Relaxed structures from a DFT study of vanadium (V, which isn't a vacancy) on As's site in As2Se3 (C2/m)

They can include metastable forms and reference structures, such as a clean host or a free molecule. Learned potentials proposed many of the starting structures, and made any amorphous part.

A periodic cell (As19Se30V, charge +2), relaxed in r2SCAN+rVV10 with forces of up to 0.12 eV/Å left:
50
Lattice="-0.8078 0 9.4708 6.8407 -9.333 0.0162 6.8407 9.333 0.0162" pbc="T T T"
Se 4.932 -1.836 0.241
Se 4.935 1.845 0.24
Se 5.051 -5.553 0.291
Se 11.888 0.003 0.294
Se 5.056 5.562 0.288
As 2.619 -1.916 1.272
As 9.51 0.004 1.307
As 2.622 1.922 1.272
As 9.515 -3.688 1.382
As 9.511 3.695 1.381
Se 7.139 0.002 2.648
Se 7.144 -3.753 2.746
Se 7.137 3.76 2.744
Se 7.246 -7.673 3.117
Se 3.511 -3.736 3.141
Se 3.538 0.002 3.132
Se 3.517 3.741 3.144
Se 7.242 7.68 3.118
Se 10.299 -1.855 3.205
Se 10.293 1.865 3.202
As 8.058 -1.847 4.072
As 8.051 1.853 4.069
As 8.188 -5.584 4.186
As 8.181 5.589 4.183
V 1.689 0.003 4.366
As 4.79 -1.849 5.332
As 4.788 1.853 5.329
As 4.792 -5.63 5.363
As 11.619 0.005 5.43
As 4.789 5.637 5.358
Se 2.424 -1.744 6.067
Se 2.424 1.748 6.067
Se 9.397 -3.696 6.271
Se 9.397 3.703 6.273
Se 9.398 0.005 6.365
Se 5.737 -3.686 6.695
Se 5.712 0.001 6.709
Se 5.734 3.69 6.692
Se 5.772 -7.451 6.77
Se 5.772 7.462 6.766
As 3.323 -3.843 8.197
As 10.179 -1.822 8.188
As 3.239 0.001 8.186
As 10.177 1.829 8.187
As 3.329 3.846 8.198
Se 7.82 -5.576 9.24
Se 7.84 -1.858 9.2
Se 0.941 0.004 9.166
Se 7.838 1.861 9.198
Se 7.817 5.582 9.233

A periodic cell (As19Se30V, net moment 2 μB), relaxed in r2SCAN+rVV10:
50
Lattice="-0.8078 0 9.4708 6.8407 -9.333 0.0162 6.8407 9.333 0.0162" pbc="T T T"
Se 5.061 -5.537 0.294
Se 4.976 -1.84 0.28
Se 11.902 0.003 0.323
Se 4.979 1.849 0.279
Se 5.062 5.547 0.292
As 9.512 -3.74 1.338
As 9.568 0.004 1.317
As 9.511 3.748 1.338
As 2.655 -1.825 1.396
As 2.656 1.835 1.396
Se 7.125 -3.722 2.669
Se 7.131 0.003 2.652
Se 7.121 3.73 2.669
Se 7.168 -7.562 2.966
Se 7.167 7.572 2.972
Se 3.512 0.002 3.147
Se 3.449 -3.745 3.194
Se 10.301 -1.855 3.209
Se 10.298 1.862 3.209
Se 3.452 3.75 3.193
As 8.059 -1.855 4.048
As 8.056 1.862 4.047
As 8.05 -5.592 4.117
As 8.048 5.598 4.118
V 1.494 0.004 4.437
As 4.769 -1.85 5.32
As 4.766 1.855 5.32
As 4.818 -5.597 5.384
As 11.607 0.003 5.398
As 4.816 5.602 5.382
Se 2.463 -1.791 6.129
Se 2.461 1.799 6.13
Se 9.44 -3.69 6.297
Se 9.44 3.696 6.298
Se 9.405 0.004 6.363
Se 5.814 -7.487 6.728
Se 5.746 -3.673 6.701
Se 5.742 0.003 6.673
Se 5.746 3.678 6.699
Se 5.812 7.495 6.727
As 3.324 -3.772 8.232
As 10.197 -1.848 8.184
As 3.292 0.002 8.2
As 10.197 1.853 8.184
As 3.327 3.776 8.234
Se 7.845 -5.57 9.235
Se 7.875 -1.858 9.174
Se 0.986 0.003 9.222
Se 7.875 1.862 9.173
Se 7.843 5.576 9.234

A periodic cell (As19Se30V, charge -2, net moment 2 μB), relaxed in r2SCAN+rVV10:
50
Lattice="-0.8078 0 9.4708 6.8407 -9.333 0.0162 6.8407 9.333 0.0162" pbc="T T T"
Se 4.912 -1.827 0.274
Se 11.848 0.002 0.274
Se 4.933 1.833 0.277
Se 5.026 -5.496 0.376
Se 5.023 5.504 0.381
As 9.536 -3.648 1.344
As 9.518 -0.004 1.27
As 2.59 -1.828 1.448
As 9.544 3.649 1.357
As 2.605 1.819 1.483
Se 7.067 -3.676 2.738
Se 7.085 0.008 2.714
Se 7.074 3.691 2.751
Se 7.149 -7.529 2.935
Se 7.164 7.546 2.977
Se 3.52 -0.001 3.074
Se 3.427 -3.732 3.242
Se 10.312 -1.824 3.179
Se 10.316 1.837 3.186
Se 3.414 3.741 3.25
As 8.005 -5.557 4.129
As 8.077 -1.85 4.073
As 8.078 1.858 4.075
As 8.036 5.557 4.152
V 1.482 0.008 4.533
As 4.713 -1.858 5.35
As 12.727 -0.013 5.274
As 4.697 1.849 5.345
As 4.802 -5.641 5.402
As 4.802 5.632 5.394
Se 2.398 -1.799 6.143
Se 2.377 1.808 6.146
Se 9.398 -3.656 6.233
Se 9.393 3.665 6.246
Se 9.408 0.004 6.407
Se 5.709 -3.674 6.699
Se 5.633 0.009 6.749
Se 5.72 3.661 6.672
Se 5.871 -7.423 6.843
Se 5.872 7.413 6.847
As 10.132 -1.715 7.987
As 10.129 1.712 7.999
As 3.188 0.007 8.219
As 3.27 -3.796 8.322
As 3.268 3.788 8.343
Se 7.805 -5.522 9.242
Se 7.831 -1.872 9.19
Se 7.833 1.88 9.189
Se 0.884 0.002 9.268
Se 7.805 5.541 9.254

A periodic cell (As19Se30V, charge -2, net moment 4 μB), relaxed in r2SCAN+rVV10:
50
Lattice="-0.8078 0 9.4708 6.8407 -9.333 0.0162 6.8407 9.333 0.0162" pbc="T T T"
Se 5.072 -5.529 0.266
Se 4.972 -1.847 0.277
Se 11.942 0.006 0.264
Se 4.976 1.854 0.276
Se 5.076 5.541 0.263
As 9.475 -3.752 1.307
As 9.562 0.002 1.34
As 9.472 3.765 1.306
As 2.615 -1.789 1.467
As 2.617 1.789 1.464
Se 7.128 -3.699 2.737
Se 7.171 0.003 2.745
Se 7.118 3.703 2.732
Se 7.133 -7.541 2.944
Se 7.128 7.547 2.941
Se 3.511 0 3.04
Se 3.427 -3.714 3.191
Se 10.362 -1.868 3.245
Se 10.356 1.878 3.247
Se 3.441 3.721 3.197
As 8.027 -5.614 4.139
As 8.125 -1.868 4.138
As 8.12 1.872 4.134
As 8.01 5.615 4.132
V 1.443 0.001 4.519
As 4.802 -5.589 5.32
As 4.787 -1.85 5.34
As 11.607 0.007 5.282
As 4.778 1.857 5.331
As 4.797 5.595 5.309
Se 2.473 -1.797 6.16
Se 2.47 1.803 6.158
Se 9.44 -3.7 6.271
Se 9.419 0.005 6.341
Se 9.44 3.711 6.272
Se 5.806 -7.482 6.659
Se 5.751 -3.665 6.678
Se 5.741 0.003 6.706
Se 5.748 3.671 6.666
Se 5.802 7.493 6.655
As 3.324 -3.746 8.246
As 10.256 -1.851 8.154
As 3.263 -0.002 8.213
As 10.25 1.858 8.16
As 3.328 3.749 8.254
Se 7.824 -5.492 9.194
Se 7.891 -1.826 9.212
Se 0.944 0.005 9.234
Se 7.889 1.829 9.207
Se 7.82 5.497 9.188

A periodic cell (As19Se30V, charge -4, net moment 2 μB), relaxed in r2SCAN+rVV10 with forces of up to 0.12 eV/Å left:
50
Lattice="-0.8078 0 9.4708 6.8407 -9.333 0.0162 6.8407 9.333 0.0162" pbc="T T T"
Se 4.989 1.832 0.137
Se 4.953 -1.882 0.306
Se 11.822 -0.042 0.266
Se 5.007 5.502 0.306
Se 5.067 -5.536 0.371
As 9.523 -3.643 1.271
As 2.665 -1.822 1.289
As 9.581 0.122 1.431
As 2.678 1.766 1.5
As 9.677 3.501 1.515
Se 7.114 -3.678 2.799
Se 7.011 0.008 2.756
Se 7.007 3.735 2.78
Se 7.263 -7.507 2.916
Se 7.172 7.547 3.025
Se 3.553 0.02 3.14
Se 10.439 1.795 3.089
Se 10.348 -1.789 3.194
Se 3.475 -3.778 3.338
Se 3.517 3.76 3.262
As 8.133 -1.846 4.11
As 8.133 -5.565 4.15
As 8.038 5.568 4.184
As 7.438 1.857 4.293
V 1.478 0.039 4.554
As 4.644 -1.961 5.226
As 5.038 1.89 5.163
As 12.711 -0.022 5.275
As 4.708 -5.669 5.41
As 4.783 5.668 5.382
Se 2.399 -1.828 6.127
Se 9.358 -3.656 6.195
Se 2.242 1.705 6.238
Se 9.327 3.652 6.319
Se 9.301 0.038 6.425
Se 5.72 -3.713 6.594
Se 5.626 0.009 6.68
Se 5.777 3.765 6.652
Se 5.854 7.432 6.838
Se 5.746 -7.441 6.874
As 3.225 0.124 7.948
As 10.018 -1.685 8.001
As 10.095 1.736 8.015
As 3.26 3.752 8.283
As 3.303 -3.792 8.363
Se 7.816 -5.542 9.249
Se 7.787 -1.923 9.179
Se 7.856 5.644 9.231
Se 0.916 0.02 9.321
Se 7.814 1.912 9.283

A periodic cell (As19Se30V, charge -3, net moment 3 μB), relaxed in r2SCAN+rVV10 with forces of up to 0.16 eV/Å left:
50
Lattice="-0.8078 0 9.4708 6.8407 -9.333 0.0162 6.8407 9.333 0.0162" pbc="T T T"
Se 4.929 -1.835 0.276
Se 11.853 0.002 0.273
Se 4.929 1.839 0.274
Se 5.018 -5.509 0.371
Se 5.018 5.513 0.374
As 9.534 -3.662 1.329
As 9.528 0.002 1.284
As 9.532 3.666 1.33
As 2.613 -1.805 1.472
As 2.612 1.808 1.475
Se 7.059 -3.67 2.743
Se 7.102 0.001 2.728
Se 7.058 3.675 2.739
Se 7.127 -7.528 2.904
Se 7.127 7.532 2.904
Se 3.522 0.002 3.019
Se 10.332 -1.836 3.173
Se 10.328 1.839 3.177
Se 3.401 -3.727 3.254
Se 3.4 3.728 3.255
As 7.978 -5.578 4.103
As 8.105 -1.858 4.072
As 8.1 1.861 4.07
As 7.979 5.582 4.102
V 1.444 0.002 4.513
As 4.829 -5.636 5.419
As 4.692 -1.864 5.367
As 12.76 0.002 5.362
As 4.69 1.868 5.366
As 4.831 5.639 5.419
Se 9.418 -3.67 6.231
Se 2.399 -1.804 6.177
Se 2.4 1.806 6.179
Se 9.417 3.675 6.234
Se 9.421 0.002 6.42
Se 5.712 -3.67 6.703
Se 5.661 0.002 6.738
Se 5.714 3.673 6.701
Se 5.861 -7.397 6.886
Se 5.862 7.401 6.884
As 10.132 -1.722 7.995
As 10.132 1.727 7.997
As 3.196 0.001 8.187
As 3.256 -3.769 8.34
As 3.257 3.77 8.342
Se 7.795 -5.491 9.208
Se 7.825 -1.861 9.207
Se 7.824 1.863 9.207
Se 7.794 5.492 9.209
Se 0.898 0 9.262

A periodic cell (As19Se30V, charge -1, net moment 1 μB), relaxed in r2SCAN+rVV10 with forces of up to 0.19 eV/Å left:
50
Lattice="-0.8078 0 9.4708 6.8407 -9.333 0.0162 6.8407 9.333 0.0162" pbc="T T T"
Se 4.906 -1.822 0.256
Se 11.837 0.003 0.278
Se 4.908 1.825 0.253
Se 5.031 -5.507 0.387
Se 5.033 5.51 0.387
As 9.507 0.001 1.254
As 9.574 -3.624 1.401
As 2.573 -1.888 1.371
As 2.573 1.892 1.373
As 9.57 3.629 1.403
Se 7.062 0 2.716
Se 7.063 -3.684 2.755
Se 7.06 3.689 2.754
Se 7.189 -7.563 2.971
Se 7.188 7.567 2.975
Se 3.475 0.002 3.12
Se 3.428 -3.745 3.245
Se 10.308 -1.828 3.186
Se 10.302 1.831 3.188
Se 3.427 3.747 3.246
As 8.057 -1.848 4.069
As 8.049 1.851 4.068
As 8.04 -5.547 4.152
As 8.041 5.55 4.152
V 1.532 0.001 4.459
As 4.678 -1.838 5.346
As 12.765 0.005 5.284
As 4.677 1.841 5.347
As 4.816 -5.639 5.396
As 4.816 5.643 5.395
Se 2.359 -1.786 6.135
Se 2.359 1.787 6.137
Se 9.409 -3.674 6.256
Se 9.408 3.678 6.259
Se 9.406 0.002 6.425
Se 5.687 -3.664 6.699
Se 5.688 3.667 6.699
Se 5.871 -7.411 6.841
Se 5.626 0 6.757
Se 5.871 7.418 6.837
As 10.138 -1.715 7.997
As 10.137 1.72 7.999
As 3.194 0.001 8.177
As 3.291 -3.807 8.32
As 3.294 3.807 8.321
Se 7.844 -1.884 9.196
Se 7.843 1.885 9.197
Se 7.807 -5.567 9.274
Se 0.88 0.001 9.269
Se 7.805 5.568 9.272

A periodic cell (As19Se30V, charge -1, net moment 3 μB), relaxed in r2SCAN+rVV10:
50
Lattice="-0.8078 0 9.4708 6.8407 -9.333 0.0162 6.8407 9.333 0.0162" pbc="T T T"
Se 5.052 -5.524 0.292
Se 4.97 -1.84 0.296
Se 11.926 0.003 0.311
Se 4.97 1.848 0.295
Se 5.051 5.532 0.291
As 9.492 -3.772 1.291
As 9.604 0.003 1.329
As 9.491 3.779 1.292
As 2.629 -1.781 1.482
As 2.629 1.787 1.482
Se 7.115 -3.7 2.672
Se 7.159 0.003 2.663
Se 7.114 3.707 2.672
Se 7.133 -7.539 2.936
Se 7.132 7.546 2.937
Se 3.492 0.004 3.07
Se 3.433 -3.728 3.189
Se 10.336 -1.865 3.208
Se 10.336 1.87 3.21
Se 3.434 3.733 3.187
As 8.016 -5.594 4.093
As 8.096 -1.856 4.053
As 8.094 1.861 4.052
As 8.015 5.601 4.095
V 1.426 0.004 4.523
As 4.83 -5.586 5.377
As 4.803 -1.85 5.372
As 11.593 0.004 5.352
As 4.8 1.857 5.372
As 4.829 5.592 5.376
Se 2.49 -1.813 6.145
Se 2.489 1.821 6.147
Se 9.455 -3.691 6.272
Se 9.456 3.698 6.274
Se 9.409 0.004 6.354
Se 5.833 -7.492 6.685
Se 5.762 -3.664 6.719
Se 5.762 0.004 6.727
Se 5.761 3.671 6.718
Se 5.832 7.499 6.685
As 10.214 -1.86 8.169
As 3.257 0.001 8.245
As 10.215 1.865 8.17
As 3.295 -3.735 8.256
As 3.295 3.739 8.257
Se 7.817 -5.523 9.183
Se 7.902 -1.838 9.164
Se 0.956 0.001 9.234
Se 7.904 1.843 9.163
Se 7.817 5.527 9.183

A periodic cell (As19Se30V, charge +1, net moment 1 μB), relaxed in r2SCAN+rVV10:
50
Lattice="-0.8078 0 9.4708 6.8407 -9.333 0.0162 6.8407 9.333 0.0162" pbc="T T T"
Se 5.07 -5.54 0.302
Se 4.957 -1.837 0.265
Se 11.9 0.006 0.305
Se 4.96 1.844 0.264
Se 5.075 5.55 0.299
As 2.633 -1.87 1.331
As 9.547 0.005 1.311
As 2.639 1.879 1.327
As 9.526 -3.718 1.371
As 9.521 3.726 1.373
Se 7.135 -3.728 2.679
Se 7.138 0.003 2.655
Se 7.129 3.735 2.681
Se 7.213 -7.602 3.021
Se 7.209 7.609 3.021
Se 3.523 0.003 3.127
Se 3.462 -3.731 3.168
Se 10.301 -1.863 3.222
Se 10.297 1.87 3.22
Se 3.467 3.737 3.169
As 8.09 -5.588 4.134
As 8.053 -1.858 4.057
As 8.051 1.865 4.058
As 8.086 5.595 4.135
V 1.605 0.003 4.39
As 4.82 -5.609 5.388
As 4.795 -1.837 5.365
As 11.622 0.005 5.412
As 4.793 1.843 5.362
As 4.817 5.617 5.384
Se 2.456 -1.776 6.101
Se 2.456 1.782 6.101
Se 9.439 -3.701 6.299
Se 9.439 3.709 6.295
Se 9.417 0.005 6.37
Se 5.809 -7.467 6.746
Se 5.748 -3.666 6.733
Se 5.74 0.003 6.743
Se 5.748 3.671 6.729
Se 5.81 7.478 6.741
As 3.338 -3.805 8.224
As 10.206 -1.839 8.188
As 3.266 0.002 8.189
As 10.202 1.848 8.186
As 3.344 3.813 8.221
Se 7.874 -1.857 9.188
Se 0.96 0.004 9.182
Se 7.871 1.86 9.189
Se 7.837 -5.578 9.252
Se 7.833 5.585 9.251

A periodic cell (As19Se30V, charge +2), relaxed in r2SCAN+rVV10 with forces of up to 0.25 eV/Å left:
50
Lattice="-0.8078 0 9.4708 6.8407 -9.333 0.0162 6.8407 9.333 0.0162" pbc="T T T"
Se 5.073 -1.771 0.193
Se 5.075 1.771 0.188
Se 5.014 -5.614 0.326
Se 5.021 5.613 0.32
Se 11.835 -0.002 0.355
As 9.525 -3.684 1.289
As 9.523 0.002 1.341
As 9.522 3.681 1.289
As 2.81 -1.946 1.354
As 2.81 1.948 1.351
Se 7.129 -7.475 2.691
Se 7.011 -3.766 2.673
Se 6.991 -0.002 2.683
Se 7.004 3.764 2.67
Se 7.121 7.473 2.689
Se 3.425 -3.7 3.19
Se 10.213 -1.881 3.228
Se 10.206 1.882 3.223
Se 3.43 3.694 3.193
Se 3.51 -0.004 3.269
As 7.947 -1.888 4.039
As 7.939 1.885 4.035
As 8.005 -5.612 4.085
As 1.254 -0.003 4.069
As 7.997 5.609 4.08
As 4.856 -5.607 5.425
As 4.816 -1.886 5.391
As 11.668 0.004 5.414
As 4.817 1.879 5.393
As 4.852 5.609 5.419
Se 9.434 -3.762 6.325
Se 9.44 0.002 6.317
Se 9.436 3.763 6.33
Se 2.626 -1.779 6.437
Se 2.626 1.774 6.434
Se 5.809 -7.475 6.787
Se 5.809 -3.744 6.779
Se 5.631 -0.005 6.847
Se 5.806 3.744 6.776
Se 5.806 7.478 6.777
As 3.352 -3.796 8.159
As 10.192 -1.832 8.181
V 3.339 0 8.199
As 10.192 1.832 8.182
As 3.359 3.798 8.155
Se 1.224 0 9.145
Se 7.882 -5.63 9.219
Se 7.862 -1.874 9.174
Se 7.86 1.866 9.172
Se 7.88 5.629 9.215

A periodic cell (As19Se30V, atomic moments summing to 1.8 μB), relaxed in r2SCAN+rVV10 with forces of up to 0.12 eV/Å left:
50
Lattice="-0.8078 0 9.4708 6.8407 -9.333 0.0162 6.8407 9.333 0.0162" pbc="T T T"
Se 5.065 -1.82 0.235
Se 5.068 1.818 0.229
Se 5.023 -5.606 0.337
Se 5.026 5.608 0.335
Se 11.829 0 0.36
As 9.546 -3.74 1.323
As 2.764 -1.829 1.272
As 9.526 0.001 1.318
As 2.768 1.834 1.272
As 9.543 3.74 1.325
Se 7.106 -7.479 2.743
Se 7.029 -3.776 2.689
Se 6.992 -0.002 2.691
Se 7.027 3.775 2.689
Se 7.106 7.48 2.746
Se 10.21 -1.86 3.229
Se 3.485 -0.002 3.244
Se 10.208 1.858 3.225
Se 3.451 -3.752 3.255
Se 3.455 3.748 3.251
As 7.95 -1.889 4.038
As 7.948 1.886 4.037
As 8.051 -5.62 4.107
As 1.24 0.001 4.09
As 8.049 5.617 4.111
As 4.794 -5.606 5.388
As 4.83 -1.9 5.353
As 11.657 0.001 5.436
As 4.832 1.895 5.352
As 4.797 5.605 5.386
Se 9.43 -3.725 6.337
Se 9.424 0 6.344
Se 9.427 3.723 6.339
Se 2.642 -1.81 6.385
Se 2.645 1.81 6.387
Se 5.796 -3.742 6.743
Se 5.797 3.738 6.742
Se 5.785 -7.474 6.772
Se 5.688 -0.002 6.774
Se 5.785 7.475 6.768
V 3.423 -0.003 8.066
As 3.386 -3.755 8.216
As 10.174 -1.855 8.177
As 10.173 1.854 8.176
As 3.389 3.755 8.21
Se 7.897 -5.647 9.195
Se 7.859 -1.895 9.182
Se 1.116 -0.001 9.218
Se 7.857 1.89 9.183
Se 7.894 5.644 9.195

A periodic cell (As19Se30V, charge -2, atomic moments summing to 1.8 μB), relaxed in r2SCAN+rVV10 with forces of up to 0.13 eV/Å left:
50
Lattice="-0.8078 0 9.4708 6.8407 -9.333 0.0162 6.8407 9.333 0.0162" pbc="T T T"
Se 5.074 -1.814 0.174
Se 5.04 1.804 0.186
Se 5.058 -5.596 0.335
Se 5.021 5.648 0.313
Se 11.86 -0.031 0.364
As 9.572 -3.719 1.224
As 2.785 -1.88 1.208
As 2.804 1.828 1.347
As 9.599 0.106 1.479
As 9.651 3.594 1.494
Se 6.96 -0.009 2.673
Se 6.983 3.776 2.693
Se 7.204 -7.484 2.82
Se 7.079 -3.778 2.791
Se 7.191 7.459 2.834
Se 10.309 1.853 3.099
Se 3.536 -3.81 3.33
Se 10.243 -1.823 3.28
Se 3.617 0.007 3.252
Se 3.576 3.751 3.29
As 7.985 -1.874 4.086
As 1.384 0.008 4.15
As 8.181 -5.644 4.195
As 7.337 1.884 4.18
As 8.111 5.585 4.155
As 4.952 1.91 5.127
As 4.817 -1.931 5.314
As 4.784 -5.624 5.418
As 4.771 5.609 5.357
As 11.625 -0.01 5.477
Se 9.39 -3.712 6.277
Se 2.613 -1.851 6.285
Se 9.39 0.03 6.381
Se 9.411 3.684 6.381
Se 2.487 1.774 6.504
Se 5.827 -3.773 6.703
Se 5.597 0.011 6.718
Se 5.791 3.728 6.661
Se 5.782 -7.496 6.808
Se 5.797 7.47 6.75
V 3.333 0.002 7.988
As 3.315 3.611 8.08
As 3.366 -3.789 8.22
As 10.163 -1.849 8.233
As 10.174 1.837 8.199
Se 7.906 5.716 9.144
Se 7.888 -5.653 9.224
Se 7.862 -1.95 9.166
Se 7.881 1.886 9.242
Se 1.119 -0.011 9.289

A periodic cell (As19Se30V, charge -4, atomic moments summing to 1.8 μB), relaxed in r2SCAN+rVV10:
50
Lattice="-0.8078 0 9.4708 6.8407 -9.333 0.0162 6.8407 9.333 0.0162" pbc="T T T"
Se 5.082 1.73 0.094
Se 5.064 -1.913 0.174
Se 11.803 -0.039 0.245
Se 4.995 -5.599 0.288
Se 4.914 5.708 0.343
As 9.459 -3.798 1.198
As 2.781 -1.858 1.182
As 2.875 1.729 1.274
As 9.52 0.165 1.535
As 9.605 3.678 1.505
Se 7.239 -7.498 2.723
Se 7.041 3.82 2.691
Se 7.046 0.096 2.78
Se 7.143 7.531 2.801
Se 7.003 -3.814 2.851
Se 10.538 1.857 2.991
Se 3.552 3.773 3.103
Se 3.524 -3.771 3.236
Se 10.175 -1.834 3.247
Se 3.635 -0.018 3.161
As 8.214 -5.671 4.105
As 7.967 -1.92 4.141
As 1.411 0.004 4.077
As 8.119 5.66 4.103
As 7.674 1.985 4.229
As 5.343 2.1 5.163
As 4.703 5.726 5.293
As 4.695 -5.634 5.411
As 11.489 0.002 5.381
As 4.835 -1.749 5.981
Se 9.304 -3.763 6.204
Se 2.446 -1.875 6.226
Se 9.262 0.037 6.296
Se 9.279 3.711 6.321
Se 2.52 1.734 6.431
Se 5.845 4.002 6.626
Se 5.697 -7.537 6.688
Se 5.702 7.527 6.68
Se 5.941 0.533 6.833
Se 5.744 -4.021 6.875
V 3.628 -0.174 7.807
As 3.249 3.472 7.955
As 3.286 -3.85 8.216
As 10.068 1.799 8.197
As 10.041 -1.887 8.252
Se 7.755 -1.946 9.128
Se 1.292 -0.059 9.086
Se 7.868 -5.708 9.164
Se 7.821 5.641 9.223
Se 7.808 1.905 9.262

A periodic cell (As19Se30V, charge -4, atomic moments summing to 3 μB), relaxed in r2SCAN+rVV10:
50
Lattice="-0.8078 0 9.4708 6.8407 -9.333 0.0162 6.8407 9.333 0.0162" pbc="T T T"
Se 5.073 -1.831 0.183
Se 5.042 1.862 0.163
Se 5.022 -5.601 0.279
Se 11.813 -0.013 0.281
Se 4.981 5.699 0.352
As 2.783 -1.831 1.199
As 9.518 -3.778 1.258
As 2.819 1.827 1.297
As 9.514 0.137 1.501
As 9.644 3.638 1.471
Se 7.007 0.125 2.703
Se 7.213 -7.512 2.833
Se 7.034 -3.907 2.756
Se 7.03 3.876 2.768
Se 7.179 7.52 2.813
Se 10.46 1.876 3.004
Se 3.647 0.003 3.159
Se 3.561 3.768 3.192
Se 3.555 -3.769 3.281
Se 10.165 -1.819 3.276
As 7.883 -1.94 3.991
As 1.431 -0.004 4.098
As 8.138 5.654 4.144
As 8.203 -5.662 4.169
As 7.546 1.948 4.231
As 5.206 1.923 5.167
As 4.695 -5.674 5.388
As 4.992 -1.953 5.364
As 11.486 -0.02 5.414
As 4.747 5.642 5.366
Se 9.349 -3.72 6.229
Se 2.761 -1.796 6.259
Se 9.27 0.017 6.343
Se 9.316 3.73 6.337
Se 2.414 1.824 6.467
Se 5.679 -7.522 6.725
Se 5.84 -3.879 6.673
Se 5.733 0.072 6.727
Se 5.786 3.761 6.694
Se 5.734 7.517 6.686
As 3.226 3.562 7.936
V 3.452 0.012 7.984
As 3.359 -3.75 8.185
As 10.079 1.808 8.161
As 10.11 -1.886 8.297
Se 7.904 5.739 9.104
Se 7.837 -5.641 9.227
Se 7.804 -1.948 9.181
Se 1.155 -0.004 9.215
Se 7.808 1.909 9.244

A periodic cell (As19Se30V, charge -3, atomic moments summing to 2.5 μB), relaxed in r2SCAN+rVV10 with forces of up to 0.12 eV/Å left:
50
Lattice="-0.8078 0 9.4708 6.8407 -9.333 0.0162 6.8407 9.333 0.0162" pbc="T T T"
Se 5.06 -1.848 0.224
Se 5.059 1.822 0.174
Se 5.039 -5.6 0.326
Se 11.855 -0.009 0.326
Se 5.036 5.682 0.342
As 9.587 -3.743 1.241
As 2.77 -1.865 1.224
As 2.819 1.825 1.308
As 9.597 0.113 1.495
As 9.638 3.609 1.496
Se 6.998 0.003 2.685
Se 7.007 3.789 2.715
Se 7.224 -7.485 2.842
Se 7.082 -3.769 2.799
Se 7.168 7.479 2.862
Se 10.383 1.863 3.058
Se 3.644 -0.014 3.22
Se 3.523 -3.801 3.319
Se 10.254 -1.811 3.305
Se 3.598 3.754 3.273
As 7.983 -1.887 4.087
As 1.425 0.018 4.146
As 8.232 -5.661 4.216
As 7.384 1.881 4.216
As 8.104 5.589 4.161
As 5.012 1.896 5.097
As 4.853 -1.936 5.304
As 4.746 5.613 5.337
As 4.73 -5.629 5.415
As 11.553 -0.001 5.448
Se 9.374 -3.709 6.271
Se 2.654 -1.843 6.276
Se 9.345 0.021 6.398
Se 9.362 3.705 6.381
Se 2.377 1.803 6.525
Se 5.772 3.713 6.649
Se 5.819 -3.792 6.703
Se 5.651 -0.004 6.702
Se 5.764 7.484 6.721
Se 5.716 -7.493 6.792
V 3.428 -0.035 7.998
As 3.282 3.547 7.99
As 3.355 -3.772 8.239
As 10.139 1.836 8.188
As 10.168 -1.877 8.281
Se 7.892 5.721 9.148
Se 7.861 -1.964 9.186
Se 7.886 -5.64 9.253
Se 1.145 -0.005 9.267
Se 7.851 1.883 9.266

A periodic cell (As19Se30V, charge -1, atomic moments summing to 2.5 μB), relaxed in r2SCAN+rVV10 with forces of up to 0.13 eV/Å left:
50
Lattice="-0.8078 0 9.4708 6.8407 -9.333 0.0162 6.8407 9.333 0.0162" pbc="T T T"
Se 5.021 -5.614 0.342
Se 5.058 -1.839 0.27
Se 5.058 1.839 0.27
Se 5.021 5.613 0.342
Se 11.823 0.001 0.364
As 9.544 -3.757 1.318
As 2.76 -1.82 1.264
As 9.519 0.001 1.308
As 2.761 1.821 1.264
As 9.543 3.759 1.32
Se 7.031 -3.781 2.695
Se 7 0 2.697
Se 7.03 3.78 2.694
Se 7.105 -7.475 2.773
Se 7.104 7.474 2.773
Se 10.205 -1.86 3.233
Se 3.478 -0.001 3.228
Se 10.204 1.857 3.231
Se 3.457 -3.764 3.256
Se 3.458 3.761 3.254
As 7.947 -1.894 4.041
As 7.946 1.891 4.041
As 8.063 -5.617 4.125
As 1.241 -0.001 4.108
As 8.062 5.615 4.124
As 4.834 -1.91 5.328
As 4.835 1.908 5.328
As 4.784 -5.613 5.391
As 11.644 0 5.442
As 4.785 5.612 5.389
Se 9.424 -3.716 6.343
Se 2.651 -1.839 6.347
Se 9.416 -0.002 6.348
Se 2.652 1.838 6.348
Se 9.423 3.715 6.344
Se 5.814 -3.745 6.729
Se 5.684 -0.001 6.735
Se 5.814 3.742 6.729
Se 5.781 -7.476 6.777
Se 5.78 7.475 6.774
V 3.435 -0.001 8.054
As 3.408 -3.723 8.214
As 10.174 -1.87 8.182
As 10.175 1.868 8.179
As 3.407 3.72 8.211
Se 7.899 -5.639 9.17
Se 7.854 -1.892 9.185
Se 1.099 -0.002 9.237
Se 7.855 1.888 9.187
Se 7.899 5.637 9.17

A periodic cell (As19Se30V, charge +1, atomic moments summing to 1 μB), relaxed in r2SCAN+rVV10:
50
Lattice="-0.8078 0 9.4708 6.8407 -9.333 0.0162 6.8407 9.333 0.0162" pbc="T T T"
Se 5.057 -1.812 0.207
Se 5.056 1.81 0.204
Se 5.009 -5.61 0.332
Se 5.016 5.606 0.325
Se 11.825 -0.004 0.352
As 9.533 -3.712 1.314
As 2.792 -1.884 1.315
As 9.522 0 1.325
As 2.788 1.878 1.316
As 9.524 3.708 1.31
Se 7.132 -7.475 2.715
Se 7.018 -3.766 2.688
Se 6.989 -0.006 2.697
Se 7.007 3.758 2.68
Se 7.13 7.469 2.713
Se 3.427 -3.733 3.227
Se 10.212 -1.87 3.214
Se 3.48 -0.009 3.236
Se 10.205 1.869 3.207
Se 3.438 3.723 3.239
As 7.951 -1.889 4.043
As 7.94 1.882 4.034
As 8.028 -5.611 4.101
As 1.233 -0.004 4.083
As 8.017 5.602 4.095
As 4.828 -5.615 5.418
As 4.817 -1.888 5.394
As 11.673 -0.002 5.437
As 4.82 1.882 5.394
As 4.815 5.61 5.406
Se 9.43 -3.731 6.322
Se 9.436 0.002 6.329
Se 9.436 3.726 6.325
Se 2.614 -1.81 6.398
Se 2.617 1.799 6.398
Se 5.804 -7.48 6.783
Se 5.791 -3.738 6.768
Se 5.666 -0.007 6.832
Se 5.789 3.734 6.76
Se 5.803 7.475 6.773
V 3.372 -0.005 8.105
As 3.357 -3.777 8.195
As 10.181 -1.854 8.171
As 10.18 1.847 8.174
As 3.362 3.767 8.195
Se 7.888 -5.656 9.215
Se 7.864 -1.899 9.177
Se 1.171 -0.002 9.198
Se 7.86 1.882 9.173
Se 7.883 5.65 9.205
